Calculated properties

- triclinic rubidium niobate, (010) surface: r²SCAN (remark: perhaps lowered by a distortion) surface energy per unit area 0.81 J/m^2
- SnCdK2O4 in P2/c, (10-1) surface: r2SCAN+rVV10 ionization potential (semilocal DFT) 4.27 eV, χ (semilocal DFT) 1.93 eV
- Au6Ca2Sb in P-3, (10-10) surface: r²SCAN surface energy per unit area 0.74 J/m^2
- double perovskite barium magnesium tungstate: r2SCAN+rVV10 net magnetic moment μ 0.00 Bohr magnetons per atom
- MoBi2O6 in Pca21: r²SCAN volumetric mass density 8.07 g cm⁻³, E_hull (compound itself excluded from the hull) -18 meV atom⁻¹, cohesive energy 4.77 eV atom⁻¹; vs lab value: density = 8.26 g/cm³ (γ, observed density)
- inverse perovskite AlSc3C, (210) surface: PBEsol surface energy per unit area 2.02 J/m^2
- Y2GaCrO6 in P21/c: r²SCAN volumetric mass density 5.99 g cm⁻³, E_hull (compound itself excluded from the hull) 18 meV atom⁻¹, cohesive energy 6.26 eV atom⁻¹
- CdBeSi2As4 in I-4, substitutional aluminum impurity at the silicon site: the study of a defect (r2SCAN, against HSE06's band edges) mid-gap defect formation energy in the most favourable chemical-potential limit -0.24 eV
- PtRh3 in I4/mmm, (111) surface: r²SCAN WF 4.96 eV
- Ni2O5P in Pnma, (001) surface, slab: large: r²SCAN E_ads of H2O (r2SCAN) -1.31 eV, E_ads of NH3 (r2SCAN) -1.59 eV, H2O adsorption energy minus NH3 adsorption energy with the r2SCAN meta-GGA functional 0.277 eV
- layered lithium manganese dioxide: r2SCAN+U ΔH_f -2.16 eV atom⁻¹; vs lab value: LiMnO2 (Pmmn): formation enthalpy = -839.4 kJ/mol, or -2.175 eV/atom (powder, 300 K)
- AlNi8Pb7I8O48 in P1: HSE06 calculated E_g 1.78 eV
- Tl2Hg7 in P-31m: r2SCAN+rVV10 ΔH_f -0.03 eV atom⁻¹
- AgCa2Si2 in C2/m: r²SCAN bulk modulus B_0 59 GPa
- thallic sulfide in R-3m: r2SCAN+rVV10 volumetric mass density 7.22 g cm⁻³, E_hull (compound itself excluded from the hull) 125 meV atom⁻¹, cohesive energy 2.93 eV atom⁻¹
- AlHf4Si in I422: RPBE (remark: −2.64 eV and −2.60 eV on other faces) RPBE adsorption energy of CO -2.892 eV
- LiPd3 in Pm-3m, (111) surface, sites: 1: RPA, on RPBE's structures sulfur adsorption energy in the random phase approximation -1.80 eV
- HoNaGeO4 in Pnma: r2SCAN (on a learned potential's structures, which DFT didn't relax again where its forces were small, with any size correction from that potential's own relaxations) interstitial H migration barrier along the lowest-energy path 0.376 eV
- Zr5Si3N in P63/mcm, (11-22) surface: RPBE E_ad of O using RPBE -2.523 eV
- orthorhombic calcium titanium oxide in Pnma, face: (0 0 1): r²SCAN mean surface energy of the equilibrium morphology 1.18 J/m^2, percentage of total facet area from the dominant form in the equilibrium morphology 46 %, flatness of the equilibrium crystal shape 1, elongation of the equilibrium crystal habit 1, equilibrium crystal shape (ECS) sphericity Ψ 0.94, energy of formation for a particle 5 nanometres in size -3.342 eV atom⁻¹
- La5Bi2O12 in C2/m: r²SCAN net magnetic moment μ 0.00 Bohr magnetons per atom
- CoAl7Ru8O32 in P-1: r²SCAN net magnetic moment μ 0.00 Bohr magnetons per atom
- Be3ZnO4 in I-42m, sodium at an interstitial site: r²SCAN (remark: with one Be atom pushed out of its site) change in cell volume induced by one extra sodium atom 21.4 Å3
- Zr3HfC4 in Pm-3m, dilute Ge dopant: r²SCAN solution enthalpy ΔH_sol of germanium 1.57 eV, enthalpy of solution of Ge at saturation 2.67 eV, Ge solute misfit volume ΔV 13.5 Å3